Task: estimate the rVV10 result for Ge3Si in Pmma (-3% biaxial strain in the (010) plane).
Answer: strain energy per atom 20.05 meV atom⁻¹ and avg. in-plane stress (+ = tension) -4.708 GPa

Q: What does PBEsol+D4 give for K2CaH3F in Immm (+0.5% biaxial strain in the (001) plane) (remark: without LO-TO splitting)?
A: The maximum zone-center phonon frequency (no LO-TO splitting) is 1267 cm^-1.

Q: What does PBEsol give for tetragonal Ga3BN2P2 in P-4m2, #115?
A: The lowest zone-center optical phonon frequency (negative if imaginary) is 114.4 cm^-1.

Experiment gives ZnSiAs2 (chalcopyrite, I-42d) at ambient pressure a band gap of 1.7 eV (298 K).
Task: estimate the HSE06 result for chalcopyrite ZnSiAs2 (external pressure of 1 GPa).
Answer: calculated electronic band gap 1.77 eV

Q: What does PET-OMAD-S (machine-learned potential) give for triclinic Ag2LiAsTeSe3 in P1, #1?
A: The GH is 10.04 GPa, the Young's modulus (Voigt–Reuss–Hill average) is 26.66 GPa, the Γ-point frequency of the computational cell's topmost phonon branch is 376.4 cm^-1, the energy relative to the composition-weighted average of Ag2LiAsSe4 and Ag2LiAsTe4 in their I-4 forms is -7.987 meV atom⁻¹, the Poisson's ratio (Hill) is 0.327 and the polycrystalline longitudinal elastic wave velocity vl is 2.639 km s⁻¹.

Q: What does PBEsol+DMFT give for tetragonal ordered Hf0.5Ti0.5N in I41/amd, #141 (at the lattice parameters of HfZrN2)?
A: The largest paramagnetic-state d-shell local moment at long times is 0.219 Bohr magnetons, the largest equal-time local magnetic moment of any d shell is 1.484 Bohr magnetons and the mass enhancement m*/m is 1.266.

Q: What does HSE06 give for rhombohedral In7As2Sb5 in R3m, #160 (-1.5% strain applied along the [11-20] axis)?
A: The V/N is 32.9 Å³/atom.

Q: What does BLYP give for cubic Ca3MgO in Pm-3m, #221 (remark: without LO-TO splitting)?
A: The maximum zone-center phonon frequency (no LO-TO splitting) is 239 cm^-1.

Q: What does r2SCAN give for wurtzite CdSe (+1.12% shear, axes [1-100] and [0001])?
A: The ⟨dNN⟩ is 2.655 angstrom, the minimum first-shell coordination distance d_min of Se is 2.654 angstrom and the maximum first-shell bond length around selenium is 2.661 angstrom.

Task: estimate the HSE06+D3 result for rhombohedral ordered GaTe0.5Se0.5 in R3m, #160 (-1.5% isotropic strain within the (0001) plane).
Answer: cell length a 3.867 angstrom, unit cell dimension c 25.91 angstrom, mass per unit volume 5.137 g/cm3, ⟨dNN⟩ 2.500 angstrom, minimum first-shell coordination distance d_min of Se 2.494 angstrom and maximum first-shell bond length around selenium 2.494 angstrom

Task: estimate the SCAN result for rhombohedral ordered BaGa0.5Al0.5 in R3m, #160 (+1.5% isotropic strain within the (0001) plane) (remark: doubtful).
Answer: average vF 2.544 10⁵ m/s

Q: What does r2SCAN give for tetragonal Ti3Zn2Ga in P4/mmm, #123 (-1.5% isotropic strain within the (001) plane)?
A: The electronic density of states near the Fermi level (within about 0.2 eV) is 0.898 states/eV per atom, the strain energy per atom is 2.768 meV atom⁻¹ and the avg. in-plane stress (+ = tension) is -2.091 GPa.

When unstrained SiO2 (P3221) is measured, the volume is 12.56 Å³/atom (diffraction).
Task: estimate the r2SCAN result for α-quartz SiO2 in P3221 (+0.5% uniaxial strain along [0001]).
Answer: V/N 12.7 Å³/atom

Task: estimate the PBEsol result for tetragonal Hf2N in I41/amd, #141 (remark: without LO-TO splitting).
Answer: maximum zone-center phonon frequency (no LO-TO splitting) 561 cm^-1

Experiment gives Mo (Im-3m) a plasma energy of 7.5 eV. Experiment gives Mo (Im-3m) a product of resistivity and mean free path of 6.2 10⁻¹⁶ Ω m² (film, 295 K, by Fuchs' model, Fuchs-Sondheimer fit of resistivity against thickness).
Task: estimate the LDA result for body-centered cubic Mo.
Answer: electronic density of states near the Fermi level (within about 0.4 eV) 0.670 states/eV per atom, isotropically averaged Drude plasma energy 9.087 eV and direction-averaged ρλ 5.639 10⁻¹⁶ Ω m²

Task: estimate the PET-OMAD-S (machine-learned potential) result for HfOsIrAl in F-43m (remark: without LO-TO splitting).
Answer: maximum zone-center phonon frequency (no LO-TO splitting) 284 cm^-1

Task: estimate the HSE06 result for orthorhombic Ca2Cu2SbAs in Imma, #74.
Answer: heat of formation -0.81 eV atom⁻¹

Task: estimate the MACE-MPA-0 (machine-learned potential) result for tetragonal Na2TlNbO4 in I-42m, #121 (remark: doubtful: it relaxed to a cell whose proportions differ from the given one's by over 8%).
Answer: lowest zone-center optical phonon frequency (negative if imaginary) 49.74 cm^-1

Q: What does r2SCAN give for monoclinic CsRbH2Se2 in Pm, #6?
A: The cell length a is 4.817 angstrom, the b is 5.552 angstrom, the unit cell dimension c is 7.354 angstrom, the mass per unit volume is 3.265 g/cm3, the ⟨dNN⟩ is 2.063 angstrom and the conventional unit cell angle β is 102.0 degrees.

Task: estimate the r2SCAN+rVV10 result for rhombohedral Ga5P3AsSb in R3m, #160.
Answer: calculated lowest direct band-gap energy E_dir 0.200 eV

Q: What does SevenNet-0 (machine-learned potential) give for trigonal Ta6CN2 in P-31m, #162 (remark: without LO-TO splitting)?
A: The maximum zone-center phonon frequency (no LO-TO splitting) is 543 cm^-1.

Task: estimate the HSE06 result for tetragonal ZnGa2SiP4 in I-42m, #121.
Answer: lowest zone-center optical phonon frequency (negative if imaginary) 107.7 cm^-1

Q: What does r2SCAN give for orthorhombic Al4P2AsSb in Amm2, #38?
A: The me* is 0.28 m0.

Task: estimate the GLLB-SC result for tetragonal Ga4Ge2TeSe in I-4, #82.
Answer: harmonic average of the effective mass of holes over crystal directions 0.087 m0

Q: What does rSCAN give for tetragonal MgIrGa in I4mm, #107?
A: The electronic density of states near the Fermi level (within about 0.2 eV) is 0.362 states/eV per atom and the average vF is 3.395 10⁵ m/s.

Measurements on BAs (F-43m) find a band gap of 1.82 eV (cubic (zinc blende), single crystal, 300 K, UV-visible absorption).
Q: What does HSE06 give for cubic BAs in F-43m, #216?
A: The calculated electronic band gap is 1.87 eV.

Q: What does r2SCAN give for Ta3Nb4 in I4/mmm (-0.75% biaxial strain in the (110) plane)?
A: The lowest zone-center optical phonon frequency (negative if imaginary) is 35.34 cm^-1.

Q: What does PBEsol give for hexagonal Hf4ZnC2S in P-6m2, #187?
A: The lowest zone-center optical phonon frequency (negative if imaginary) is 59.55 cm^-1.

Q: What does HSE06 give for ScInN2 in Pmmn (at 2 GPa)?
A: The calculated lowest direct band-gap energy E_dir is 3.204 eV.

Q: What does HISS give for BaSrMgSb2 in Cmc21?
A: The calculated lowest direct band-gap energy E_dir is 1.506 eV and the harmonic average of the effective mass of holes over crystal directions is 0.372 m0.

Task: estimate the HSE06 result for hafnon (HfSiO4) (+4.5% shear, axes [110] and [001]).
Answer: calculated lowest direct band-gap energy E_dir 7.103 eV

Q: What does PBEsol give for Pd2In3 in P-3m1?
A: The lowest zone-center optical phonon frequency (negative if imaginary) is 91.05 cm^-1.